First-principles data

Q: What does r2SCAN+D3(BJ) give for Al5As4Bi (I-4)?
A: The volume is 24.2 Å³ per atom.

Task: estimate the WC result for PtCsF6 (R-3m).
Answer: volume 16.8 Å³ per atom

Task: estimate the DFT (PBEsol) result for AsSbSeTe2 (C2) (at 2 GPa).
Answer: volume 26.3 Å³ per atom

Task: estimate the DFT (PBEsol) result for TaNb2Cr4Mo (Pmmm).
Answer: volume 14.1 Å³ per atom

Task: estimate the DFT (LDA) result for Ir2Np (R-3m).
Answer: volume 16.8 Å³ per atom
Measurements on Ir2Np (Fd-3m) find a volume of 17.46 Å³/atom (diffraction).

Q: What does DFT (r2SCAN) give for trimanganese silicide (P63/mmc) (uud state) (remark: doubtful)?
A: The volume is 12.6 Å³ per atom.
As measured, Mn3Si (Fm-3m) has a volume of 11.67 Å³/atom (diffraction).

Task: estimate the SG4 result for NiCs2TeO6 (P-3m1) (under 4 GPa pressure).
Answer: volume 16.5 Å³ per atom

Q: What does DFT (PBEsol) give for Ni7Nb (Fm-3m)?
A: The volume is 11.2 Å³ per atom.

Q: What does DFT (r2SCAN) give for Al7Sb5As2 (R3m)?
A: The volume is 27.6 Å³ per atom.

Task: estimate the SevenNet-0 (machine-learned potential) result for InSn3Ni4 (Cm).
Answer: volume 17.5 Å³ per atom

Task: estimate the DFT (r2SCAN) result for Y4CdAuZn2 (Pmm2) (+2.25% biaxial strain in the (100) plane).
Answer: volume 24.0 Å³ per atom

Q: What does HSE12 give for PbGeAs2 (I-42d)?
A: The volume is 26.2 Å³ per atom.

Task: estimate the hybrid DFT (HSE06) result for Np (P4/nmm) (+3.6% biaxial strain in the (001) plane).
Answer: volume 18.4 Å³ per atom
Measurements on unstrained Np (Pnma) find a volume of 19.22 Å³/atom (diffraction).

Q: What does DFT (PBEsol) give for K2MnS2 (Ibam) (+0.75% uniaxial strain along [100])?
A: The volume is 26.3 Å³ per atom.
Experiment gives unstrained K2MnS2 (Ibam) a volume of 27.06 Å³/atom (diffraction).

Task: estimate the PET-MAD-S 1.6 (machine-learned potential) result for Al3B2As5 (I-4m2).
Answer: volume 19.0 Å³ per atom

Task: estimate the DFT (PBEsol) result for TaRuCu3Pt (Cm) (Cm order with 33% unlike pairs).
Answer: volume 13.4 Å³ per atom

Task: estimate the SevenNet-0 (machine-learned potential) result for ZnMgPb2Se4 (Pmmm).
Answer: volume 25.5 Å³ per atom

Task: estimate the DFT (r2SCAN) result for ZnCd2PbSe4 (Cm) (under biaxial strain of +0.8% in the (010) plane).
Answer: volume 29.1 Å³ per atom

Task: estimate the DFT (PBEsol) result for Tl4Se5Te (I4/m) (under 0.5 GPa pressure).
Answer: volume 26.5 Å³ per atom

Task: estimate the PET-OMat-S (machine-learned potential) result for CuTlO2 (P63/mmc).
Answer: volume 16.0 Å³ per atom

Task: estimate the EAM (force field) result for Ni3Ag2PtCu9 (Cm).
Answer: volume 12.7 Å³ per atom

Q: What does DFT (r2SCAN) give for Ca3Co2O6 (R-3c)?
A: The volume is 11.2 Å³ per atom.

Task: estimate the vdW-DF-cx result for K2NiF4-type calcium orthogermanate (+1% [110] uniaxial strain).
Answer: volume 12.0 Å³ per atom
In experiments on unstrained Ca2GeO4 (Pnma), the volume is 14.46 Å³/atom (295 K, diffraction).

Task: estimate the DFT (r2SCAN) result for Nb2Hf2CN (P3m1).
Answer: volume 14.8 Å³ per atom